orthorhombic LaAuZn in Pnma
functional: DFT-r2SCAN
elastic constant (C44): 29.8 GPa
elastic constant (C55): 14.7 GPa
elastic constant (C66): 17.0 GPa

tetragonal RhPt$_3$ in I4/mmm
functional: DFT-r2SCAN
mean interband ε2 from 800 to 2500 nm: 68

orthorhombic Sc$_6$IrCu$_5$ in Cmmm
functional: DFT-r2SCAN
formation energy: -0.43 eV/atom

tetragonal MgTe (magnesium telluride) in P4$_2$/mnm
functional: r²SCAN+rVV10
electron effective mass: 0.21 m_e

hexagonal NaLa$_3$SiS$_7$ in P6$_3$
functional: DFT-r2SCAN
field gradient Vzz (Na): 0.47 ×10²¹ V/m²
field gradient's asymmetry (Na): 0.00
quadrupole coupling size (Na): 1.19 MHz
highest NQR line (Na): 0.597 MHz
field gradient Vzz (La): 7.85 ×10²¹ V/m²
field gradient's asymmetry (La): 0.99

monoclinic erbium oxide hydroxide
functional: r²SCAN shifted to the HSE06 gap
remark: 4f levels left out
onset of direct absorption at 1 per μm: 6.26 eV
calculated onset above band gap: 0.54 eV
onset of direct absorption at 10 per μm: 6.70 eV
direct absorption at 589 nm: 0.00 per μm
efficiency of an ideal solar cell 0.5 μm thick by direct absorption: 0.0 %

monoclinic RbZnMnCl$_5$ in C2/c
functional: r²SCAN+U+rVV10
mean Bader charge (Rb): 0.87 e
mean Bader charge (Zn): 1.18 e
mean Bader charge (Mn): 1.47 e
mean Bader charge (Cl): -0.71 e

monoclinic NiAsS (nickel arsenide sulfide) in P2$_1$/c
functional: DFT-r2SCAN
volume: 15.7 Å³/atom
experimental value: NiAsS (P213): volume = 15.28 Å³/atom (diffraction)

monoclinic TiSn$_2$Se$_6$ in C2/m
functional: r²SCAN+rVV10
elastic constant (C44): 21.5 GPa
elastic constant (C55): 27.2 GPa
elastic constant (C66): 23.8 GPa
elastic constant (C15): 14.3 GPa
elastic constant (C25): 8.2 GPa
elastic constant (C35): 22.0 GPa

CuInSn4 in C2/c
functional: DFT-r2SCAN
states at the Fermi level per eV per atom of its element (Cu 3d): 0.085
states at the Fermi level per eV per atom of its element (In 5s): 0.10
states at the Fermi level per eV per atom of its element (In 5p): 0.31
states at the Fermi level per eV per atom of its element (Sn 5s): 0.081
states at the Fermi level per eV per atom of its element (Sn 5p): 0.37

orthorhombic KNiPO$_4$ (potassium nickel phosphate) in Pna2$_1$
functional: r²SCAN+U
electrons per atom (filled shells, K 3p): 6.0
band centre from the valence band top (filled shells, K 3p): -11.33 eV
electrons per atom (filled shells, Ni 3d): 8.2
band centre from the valence band top (filled shells, Ni 3d): -2.63 eV
electrons per atom (filled shells, P 3p): 1.1
band centre from the valence band top (filled shells, P 3p): -5.13 eV

tetragonal LaCo$_4$Ge$_2$ in P4$_2$/mnm
functional: DFT-r2SCAN
magnetic moment: 0.86 μB/atom

monoclinic InBrF$_2$ in C2/m
functional: r²SCAN+rVV10
electron mass within layers: 0.43 m_e
electron density of states mass: 0.46 m_e
effective density of conduction states at 300 K: 7.7e+18 per cm³
distance to the next conduction band: 1.93 eV
hole mass: 2.7 m_e
hole mass within layers: 3.5 m_e

tetragonal Hf$_2$Rh$_2$Sn in P4/mbm
functional: DFT-r2SCAN
interband ε2 (0.5 eV): 51
interband ε2 (0.75 eV): 51
interband ε2 (1 eV): 45
interband ε2 (1.25 eV): 45
interband ε2 (1.5 eV): 27
interband ε2 (2 eV): 16

monoclinic Ru$_4$RhPt in C2/m
functional: DFT-r2SCAN
width of hyperbolic range: 0.00 eV
mean interband ε2 from 800 to 2500 nm: 105

orthorhombic Fr$_2$PdSe$_2$ in Immm
functional: r²SCAN+rVV10
electron density of states mass: 3.2 m_e
effective density of conduction states at 300 K: 1.4e+20 per cm³
distance to the next conduction band: 2.00 eV
hole mass: 0.98 m_e
hole density of states mass: 0.97 m_e
effective density of valence states at 300 K: 2.4e+19 per cm³